[HSE] (010)-oriented Sc5MgN6 surface (space group #12), film thickness 14.2 Å (remark: doubtful: it includes the strain energy of another functional's geometry): γ_surf = 2.73 J m-2
[HSE12s] In3PdSc4, (110) slab, roughly 9 angstroms thick, using the ordered phase's crystallographic axes, outermost indium atoms replaced by gallium: theoretical VBM–CBM gap = 0.00 eV
[GGA-PBEsol] (010)-oriented Zn4Ca3 surface (space group #71), film thickness 11.1 Å: DOS near EF (about ±0.2 eV) = 0.702 states/eV per atom
[r2SCAN+D3(BJ)] NdTe3 (space group Cmcm), sheet, 1 layer (remark: doubtful): cleavage energy = 0.44 J m-2
[HSE] PtSrSb (space group #187), neutral hydrogen at an interstitial site, vs. pure elements, 24 atoms/cell (remark: doubtful: it includes the strain energy of another functional's geometry): defect formation energy = 0.20 eV
[GGA-PBEsol] Rh3MnHf4 (space group #123), platinum-for-rhodium substitution (next to 8 Hf and 6 Rh), substitution level 1/12: DOS near EF (about ±0.4 eV) = 0.735 states/eV per atom
[HSE] RhTeS2 (space group R-3m), (11-20) surface, 10.6 Å film (remark: doubtful: it includes the strain energy of another functional's geometry): γ_surf = 0.69 J m-2
[HSE06@PBE] scotlandite (PbSO3): theoretical smallest valence-to-conduction band gap at the same k-point = 4.364 eV
[revPBE0] PdCs2F4 (space group #123), barium-for-cesium substitution, substitution level 1/8: theoretical energy separation between the highest filled and lowest empty states = 0.000 eV, net spin magnetization integrated over the cell = 1 μB, largest on-site spin moment = 0.216 μB
[PET-OMat-S (machine-learned potential)] Pt2Ni3B2 (space group C2/m): softest optical mode frequency at q = 0 (negative if unstable) = 86.63 cm^-1
[SevenNet-0 (machine-learned potential)] GaTi4C2As (space group #187): VRH shear modulus G = 64.34 GPa, VRH-averaged elastic modulus E = 167.6 GPa, single-crystal elastic constant C11 = 218.8 GPa, single-crystal elastic constant C12 = 97.21 GPa, single-crystal elastic constant C13 = 106.3 GPa, single-crystal elastic constant C33 = 212.8 GPa
[HSE] MoIr7 (space group Fm-3m), neutral Mo-on-Ir antisite (next to 12 Ir), 32-atom cell: DOS near EF (about ±0.4 eV) = 0.611 states/eV per atom
[DFT-LDA] (110)-oriented full-Heusler SnPd2Sc surface, film thickness 11.5 Å: theoretical VBM–CBM gap = 0.00 eV; vs experimental value: bulk SnPd2Sc (Fm-3m): band gap = 0 eV (a metal, no gap)
[HISS] AlAu5, (10-10) slab, ~13 Å thick ({11-20} of the parent hexagonal lattice) (remark: doubtful): workfunction = 4.93 eV
[GGA-PBEsol] (001)-oriented FeSeS surface (space group #198), film thickness 13.8 Å: electron affinity χ = 4.66 eV
[GGA-PBEsol] CdRb2FCl3 (space group #71): E_form = -1.88 eV/atom
[r²SCAN] Ir9HfSc2 (space group #123), neutral iridium on the scandium site, 24-atom supercell: avg. 1NN radial relaxation around the defect (+ outward, − inward) = -0.047 Å, maximum host-atom displacement = 0.075 Å
[optPBE-vdW] SnIn9Mg2 (space group #123), calcium-for-magnesium substitution, substitution level 1/4 (remark: doubtful: it includes the strain energy of another functional's geometry): substitutional energy = -1.12 eV
[r²SCAN] Ta3W2Mo (space group Cmmm), (010) surface, 13.6 Å film: DOS near EF (about ±0.2 eV) = 0.796 states/eV per atom
[GGA-PBEsol] Ag3AuY2 (space group #99): average volume per atom = 20.4 Å3/atom
[r2SCAN+SOC] InPd6Hf (space group #123) (remark: doubtful: the average over energy may be far from the value at the Fermi level itself, and can even change the other way): DOS near EF (about ±0.4 eV) = 0.416 states/eV per atom
[r²SCAN] (100)-oriented Os2ErSi2 surface (space group #139), film thickness 4.1 Å (remark: doubtful: the cell isn't fully relaxed): magnetic moment = 0.79 μB per atom
[GGA-PBEsol] (101)-oriented Sn2V surface (space group #140), film thickness 4.1 Å: workfunction = 4.29 eV
[r²SCAN] Ba2ZnO3 (space group C2/c), Ru substituting for Zn, 1 in 4 (remark: doubtful: a missing or small moment may come from starting with too little spin, or none): net spin magnetization integrated over the cell = 2 μB, largest on-site spin moment = 1.215 μB